## tetragonal strontium titanate (space group I4/mcm), Ni_Ti, 1 of 8 replaced
DFT-r2SCAN results
energy of substitution: 8.35 eV

## MgZn5Se4Te2 (space group P31m)
DFT-PBEsol results
c13: 33.84 GPa
c33: 104.2 GPa
c44: 19.28 GPa
VRH Poisson's ratio: 0.318
longitudinal wave velocity of the polycrystalline aggregate: 4.116 km/s
speed of sound (shear waves, polycrystal): 2.128 km/s

## Nb3MgO8 (space group Cm)
vdW-DF-C09 results
remark: doubtful: it includes the strain energy of another functional's geometry
formation energy: -2.87 eV atom⁻¹

## Al3Pt2 (space group P-3m1), Ir_Al (11-fold site), 1 of 27 replaced
DFT-r2SCAN results
electronic density of states near the Fermi level (within about 0.4 eV): 0.242 states/eV per atom

## La4CuZn (space group P4/mmm), (110) surface, 5.2 Å film
DFT-HSE06 results
remark: doubtful: it includes the strain energy of another functional's geometry
surface energy: 0.76 J/m2

## La3FeGa3Ge2 (space group P-62m), (10-10) surface, 12.3 Å film
DFT-PBEsol results
workfunction: 3.04 eV

## Al8ZrB18 (space group C2/m), short dopant–dopant distance
DFT-r2SCAN results
minimum Zr–Zr separation: 3.003 Å

## Sn2CuCo (space group P-3m1)
DFT-PBEsol results
volume per atom: 17.3 Å^3/atom

## Sn2MoO6 (space group P42/mnm), (001) slab, thickness t = 9.7 Å
DFT-HSE06 results
calculated min. direct gap: 2.581 eV
maximum site-projected spin moment: 0.000 μB

## Al5InP4Sb2 (space group P3m1), Vac_Al^0 (site 1 of 5), calculated in a cell of 48 atoms
r2SCAN+SOC results
electronic density of states near the Fermi level (within about 0.4 eV): 0.175 states/eV per atom

## CoCa2C2N2 (space group C2/c), Mn_Co, 1 of 4 replaced
PBEsol+DMFT results
largest long-lived d-shell local moment in the paramagnetic state: 0.183 μB
largest instantaneous d-shell magnetic moment: 1.809 μB

## Al2GaIn2As5 (space group Imm2), (010) slab, thickness t = 8.3 Å
HISS+SOC results
calculated Eg: 1.87 eV

## AlZnCuPd (space group P4mm), Ga_Zn, 1 of 8 replaced
DFT-r2SCAN results
a-axis length: 3.019 Å
c-axis length: 5.893 Å
mean dopant-site bond length (CN = 14): 2.781 Å
relative change in volume per atom: 0.293 %

## InSb5Te9 (space group Cm), sheet, 2L
HISS results
remark: doubtful
electron affinity: 4.67 eV

## Al4Pt3IrY2 (space group P-4m2), In_Al (site 1 of 3), 1 of 16 replaced
BEEF-vdW results
electronic density of states near the Fermi level (within about 0.4 eV): 0.545 states/eV per atom

## Al7Zn2 (space group P-31m), Ni_Zn, 1 of 6 replaced
DFT (LDA) results
remark: doubtful: it includes the strain energy of another functional's geometry
energy of substitution: -0.85 eV

## ZnRhY (space group P-62m), (10-10) slab, thickness t = 12.2 Å
DFT-r2SCAN results
remark: doubtful
electronic density of states near the Fermi level (within about 0.2 eV): 0.377 states/eV per atom

## Hf2TiNi2 (space group Immm), (001) surface, 8.4 Å film
DFT-r2SCAN results
average nearest-neighbor distance: 2.475 Å
z_max − z_min of the slab's atomic positions: 7.097 Å
min. internuclear distance: 2.372 Å

## ordered ZrIn0.5Al0.5 (space group P4/mmm), (110) slab, thickness t = 6.5 Å
HISS results
remark: doubtful: it includes the strain energy of another functional's geometry
surface energy: 1.59 J/m2

## MnTiTe4 (space group P-3m1), Vac_Ti^0, calculated in a cell of 24 atoms
PBEsol+DMFT results
largest long-lived d-shell local moment in the paramagnetic state: 3.144 μB
largest instantaneous d-shell magnetic moment: 3.367 μB

## RuB2 (space group Pmmn), C substituting for B, 1 in 16
PET-OMat-S (machine-learned potential) results
energy of substitution: 1.76 eV

## Sr4LiB3N6 (space group Im-3m)
DFT-r2SCAN results
volume per atom: 14.8 Å^3/atom
observed: volume = 14.80 Å³/atom (diffraction)

## V2MgO5 (space group Cmcm)
DFT-PBEsol results
maximum site-projected spin moment: 0.739 μB

## Ni2Pd5Co3 (space group P3m1), Rh_Co (site 2 of 3), dopant: Rh, 16.7%
SOGGA results
electronic density of states near the Fermi level (within about 0.4 eV): 1.298 states/eV per atom
spin polarization ratio near the Fermi energy: -51.38 %
cell spin magnetic moment: 16.18 μB
maximum site-projected spin moment: 1.999 μB